DFT results

MACE-MPA-0 (machine-learned potential) predicts that the (010) surface of WP2 in Cmc21 (5.6 Å film) has a specific surface energy of 1.12 J/m2. rev-vdW-DF2 predicts that a freestanding sheet of monoclinic ordered NiCl1.5Br0.5 in C2/m (1 layer) has a cleaving energy of 0.23 J/m2. SevenNet-0 (machine-learned potential) predicts that a neutral missing Zr atom (VZr) in monoclinic ordered Hf0.5Zr0.5O2 in Pc (24-atom cell, from the pure elements) has a ΔEf of 15.15 eV. TPSS predicts that a freestanding sheet of WMoS2O2 (remark: doubtful: it includes the strain energy of another functional's geometry) has an alloy formation energy referenced to the corresponding WMoO4 and WMoS4 sheets of 43.49 meV per atom. r2SCAN predicts that monoclinic TiMnIr2Br12 in C2 has a total magnetic moment per atom of 0.31 μB per atom. r2SCAN gives hexagonal PrHg2 in P6/mmm (remark: not the ground state; doubtful: it includes the strain energy of another functional's geometry) a ΔEf of -0.67 eV per atom. r2SCAN predicts that monoclinic Tl3NSeS2 in Cm (remark: doubtful: it includes the strain energy of another functional's geometry) has a ΔEf of 0.03 eV per atom. r2SCAN gives the (11-20) surface of AlB2-type LuB2 in P6/mmm (6.4 Å film) (remark: doubtful) a near-Fermi-level density of states (DOS, window half-width ≈ 0.2 eV) of 0.472 states/eV per atom. r2SCAN+D3(BJ) predicts that a P dopant on a S site (PS) in a sheet of In6TeSe3S2 (1 in 6) (remark: doubtful) has an ionisation energy of 6.11 eV. PBE gives hexagonal Mo3InTe3 in P6_3/m (remark: doubtful) an arithmetic mean of the Voigt and Reuss shear moduli of 19.09 GPa, a Young's modulus (Voigt–Reuss–Hill average) of 48.01 GPa, an elastic modulus C11 of 37.50 GPa, an elastic modulus C12 of 15.94 GPa, an elastic modulus C13 of 18.57 GPa and an elastic modulus C33 of 175.9 GPa. PBE0 gives the (100) surface of orthorhombic MgCdHg3S5 in Imm2 (8.3 Å film) a calculated band gap of 2.70 eV. PBEsol gives a Ta dopant on a Th site (TaTh) in hexagonal ThGa2 in P6/mmm (1 in 8) (remark: doubtful) a near-Fermi-level density of states (DOS, window half-width ≈ 0.4 eV) of 0.401 states/eV per atom. PBE predicts that spinel NiIn2O4 has a total magnetic moment per atom of 0.29 μB per atom. BLYP predicts that the (100) surface of tetragonal BaCoFeAs2 in I-4m2 (5.8 Å film) (remark: doubtful) has a near-Fermi-level density of states (DOS, window half-width ≈ 0.2 eV) of 1.079 states/eV per atom. LDA gives the (110) surface of CsCl-type iron monoaluminide (10.1 Å film) a calculated band gap of 0.00 eV. Experiment gives bulk FeAl (Pm-3m) a band gap of 0 eV (metallic, no gap). HSE06 gives the (11-20) surface of hexagonal antiperovskite Ba3NSb (15.2 Å film) an ionisation energy of 2.32 eV. r2SCAN gives monoclinic Al2InGa3Sb6 in Cm a cell parameter a of 7.612 angstrom, a lattice constant b of 13.19 angstrom and a lattice parameter c of 7.621 angstrom. PBE gives monoclinic Sn2Si4C5Ge in Pm a ΔEf of 0.29 eV per atom. r2SCAN+rVV10 predicts that neutral In on the Ga site (InGa) (next to 1 Ga and 3 Se) in triclinic In2Ga2Se3Te in P1 (under +1% of biaxial strain in the (100) plane (on the ordered crystal's own axes), 32-atom cell, from the pure elements) has a ΔEf of -0.17 eV. PBEsol gives the (11-20) surface of θ-tantalum nitride (4.4 Å film) a specific surface energy of 3.52 J/m2. PBE predicts that neutral In on the As site (InAs) in rhombohedral InAlAsSb in R3m (28-atom cell) has an avg. 1NN radial relaxation around the defect (+ outward, − inward) of 0.129 angstrom and a maximum host-atom displacement of 0.258 angstrom. PBEsol gives monoclinic indium oxide (In2O3) in C2/m a calculated band gap of 0.85 eV. In experiments on In2O3 (Ia-3), the optical gap is 3.7 eV. r2SCAN+rVV10 predicts that a freestanding sheet of rhombohedral gallium(II) sulfide (GaS) in R-3m (3 layers) has an EA of 3.81 eV. PBE+D3(BJ) predicts that monoclinic HfSnS2Se2 in Pm has a B0 of 33 GPa.